| Formula | Symmetry | Case | Functional | Result | measured |
|---|---|---|---|---|---|
| Pb<sub>4</sub>Sn<sub>3</sub>Se<sub>7</sub> | R3m | - | SevenNet-0 (machine-learned potential) | lowest Γ-point phonon frequency excluding acoustic modes (imaginary reported as negative) -32.25 cm^-1 | - |
| AgAlS<sub>2</sub> | P3m1 | - | r²SCAN | theoretical band gap E<sub>g</sub> 2.32 eV | AgAlS2 (I-42d): band gap 3.13 eV (single crystal, room-temperature gap) |
| Zr<sub>4</sub>S<sub>4</sub>Se<sub>3</sub>Te | P3m1 | - | rev-vdW-DF2 | formation energy from the elements -1.48 eV/atom | - |
| InGaZnO4 | R3m | +1.5% shear strain between [11-20] and [1-100] | vdW-DF-C09 | m<sub>e</sub>* 0.19 m₀ | unstrained InGaZnO4 (amorphous): electron mass 0.34 m_e |